First-principles data

[PBE+D3(BJ)] Ge1 Li2 Zn1(110) slab (F4̄3m), 4.3 Å thin film (remark: doubtful): electronic DOS in a window of about ±0.2 eV centered on the Fermi energy = 0.124 states/eV per atom
[DFT (PBEsol)] boron subarsenide (B₆As) (R3̄m), Si substituting for As (Si(As)), substitution level 1/4: lattice parameter a = 6.112 Å, length of lattice vector c = 11.92 Å, average bond length at the dopant site (3 nearest neighbors) = 1.991 Å, ΔV_atom/V_atom = -0.047 %
[DFT (PBE)] As1 Cl1 Hf2 O2 (P2₁): atomic volume = 16.2 Å³ per atom
[DFT (r2SCAN)] alpha-GeSe (Pnma), sheet, 1 layer: electron affinity = 3.31 eV [measured: GeSe (Pnma): electron affinity = 4.27 eV (ionisation energy less the band gap)]
[DFT (LDA)] orthorhombic iron tetraboride(010) slab, 10.6 Å thin film: E_vac − EF = 6.00 eV
[AM05] Sc1 Zn3(0001) slab (P6₃/mmc), 8.8 Å thin film (remark: doubtful: it includes the strain energy of another functional's geometry): surface formation energy = 1.54 J m-2
[DFT (PBEsol)] diamond-cubic Ge (Fd-3m), (001) surface, 7.1 Å film, hydrogen-capped: electron affinity = 3.46 eV
[DFT (PBEsol)] ordered PbSe₀.₅Te₀.₅(112̄0) slab (R3̄m), 8.9 Å thin film: surface formation energy = 0.34 J m-2
[optB88-vdW] Bi1 Sb1 Se3 (Cm), ultrathin sheet, 1L nanosheet (remark: doubtful): electron affinity = 5.19 eV
[DFT (PBEsol)] ordered InP₀.₆As₀.₄ (R3m): second-order elastic constant C44 = 25.81 GPa
[r²SCAN+D3(BJ)] ordered ScTa₀.₅Nb₀.₅O₄ (P2), neutral Sc vacancy (V(Sc)) (site 2 of 2), 24-atom supercell, elemental reference states (remark: doubtful: it includes the strain energy of another functional's geometry): defect formation enthalpy ΔHf = 15.50 eV
[non-SCC DFTB (tight binding)] SiO2 (C2221): atomic volume = 13.9 Å³ per atom [measured: volume = 15.08 Å³/atom (diffraction)]
[PET-MAD-S 1.6 (machine-learned potential)] silver(I) bromide (AgBr) (F4̄3m): atomic volume = 30.5 Å³ per atom [measured: AgBr (Fm-3m): volume = 24.04 Å³/atom (diffraction)]
[DFT (LDA)] C3 Cd1 Mg2 N6 (C2/m): direction-averaged hole mass mh (harmonic mean) = 0.988 mₑ
[PET-OMat-S (machine-learned potential)] Cd1 Mn1 Se1 Te1(112̄0) slab (R3m), 8.7 Å thin film (remark: not the ground state): surface formation energy = 0.21 J m-2
[DFT (PBEsol)] Cd2HgSe2S (P3m1): incompressibility = 54 GPa
[RPBE] Co1 Cu1 (P6₃/mmc): net magnetization = 0.75 Bohr magnetons per atom
[DFT (PBE)] ordered Mg₀.₇₅Zn₀.₂₅O (Cmmm): E_f = -2.34 eV/atom
[DFT (PBEsol)] Al2 In2 O1 S5(100) slab (C2), 9.1 Å thin film: average nearest-neighbour interatomic distance = 2.194 Å, distance between the top and bottom atomic planes of the slab = 7.638 Å, shortest interatomic distance = 1.880 Å
[DFT (PBE)] Al1 Ga3 In2 Sb6 (P1), neutral In vacancy (V(In)) (site 2 of 2), cell size N_atoms = 24: average outward displacement of the defect's nearest neighbors = -0.369 Å, maximum change in position of a host atom = 0.496 Å
[PET-MAD-S 1.6 (machine-learned potential)] zirconium mononitride (ZrN) (P6₃/mmc), (101̄0) slab, 11.0 Å thin film: surface formation energy = 1.80 J m-2
[rev-vdW-DF2] PbBr2 (P63mc), neutral Pb vacancy, 24-atom cell, Br-rich: defect formation enthalpy ΔHf = 0.72 eV
[DFT (LDA)] As2 Ca1 Co2 (I4/mmm): net magnetization = 0.24 Bohr magnetons per atom
[PBE+D3(BJ)] WMoO4 (P-6m2), Sb substituting for W, 1 in 4: lattice parameter a = 2.871 Å, length of lattice vector c = 9.959 Å, average bond length at the dopant site (6 nearest neighbors) = 2.200 Å, ΔV_atom/V_atom = 3.018 %
[DFT (r2SCAN)] ordered Sn₀.₂₅Si₀.₂₅Ge₀.₅ (P4̄m2): incompressibility = 67 GPa
[DFT (PBEsol)] O1 S1 Zn2(110) slab (P4/mmm), 9.5 Å thin film: surface formation energy = -0.08 J m-2
[DFT (PBEsol)] C2 W1 Zr1(112̄0) slab (P6̄m2), 9.3 Å thin film: average nearest-neighbour interatomic distance = 2.134 Å, distance between the top and bottom atomic planes of the slab = 7.965 Å, shortest interatomic distance = 2.023 Å
[DFT (LDA)] Zn6As2PBr3 (P1) (remark: doubtful: it includes the strain energy of another functional's geometry): energy of mixing ΔE_mix (reference states: Zn₂AsBr and Zn₂PBr, both in space group P2) = -2.973 meV atom⁻¹
[DFT (LDA)] Pb5SnO6 (Pm), sheet, 2 layers: me* = 0.45 mₑ
[DFT (PBE)] Ga6NP2As3 (Cm) (remark: doubtful: it includes the strain energy of another functional's geometry): E_f = -0.25 eV/atom
[rev-vdW-DF2] ordered W₀.₅Mo₀.₅Se₀.₅Te₁.₅ (P3m1), neutral Cu interstitial (Cuᵢ), 24-atom supercell, elemental reference states: defect formation enthalpy ΔHf = 1.51 eV
[DFT (PBEsol)] C2 N1 Ti2 V1(110) slab (I4mm), 4.2 Å thin film: E_vac − EF = 3.53 eV